Simulation summary

When Mn2FeGa2Al (P4/nmm) is calculated with r2SCAN, the bulk modulus B_0 is 114 GPa. When TaSe3 (P21/m) is calculated with r2SCAN+rVV10, the ΔH_f is -0.72 eV/atom. We ran BEEF-vdW, on RPBE's structures on Rh5IrAs3(031) (Imm2) and found that its adsorption energy ΔE_H calculated with the BEEF-vdW functional is -0.33 eV, its adsorption energy ΔE_S calculated with the BEEF-vdW functional is -1.00 eV and its difference in adsorption energies ΔE_ads(H) − ΔE_ads(S) at the BEEF-vdW level is 0.67 eV. When Ag7V8O24 (P2) is calculated with r2SCAN, the volume is 14.6 Å3/atom. We ran PBEsol on Ag2Mg2AlV3O12 (Cc) and found that its volume is 11.6 Å3/atom. We ran r2SCAN on La4O4SeS2(001) (Amm2) and found that its E_surf is 0.87 J m⁻². When CaPbMgI6 (P312) is calculated with r2SCAN+rVV10, the net magnetization is 0.00 μB/atom. When Mn11O12 (P4/nmm) is calculated with r2SCAN+U, the shear modulus is 66 GPa and the Young modulus is 173 GPa. When Cd3ZnO4 (R-3m) is calculated with HSE06, the calculated band-gap energy is 1.18 eV. Measurements on Cd3ZnO4 (alloy, Fm-3m) find an optical gap of 2.8 eV. We ran r2SCAN on Ca3YSn8P8 (R-3m) and found that its mass per unit volume is 4.74 g/cc, its energy relative to competing phases is 65 meV atom⁻¹, its cohesion energy is 3.75 eV/atom and its total DOS at the Fermi energy is 0.25 per eV per atom. When AgCd2BS4(110) (I-42m) is calculated with r2SCAN, the E_surf is 0.40 J m⁻². When Li3Ga3N4(213) (I-42m) is calculated with r2SCAN, the E_surf is 1.07 J m⁻².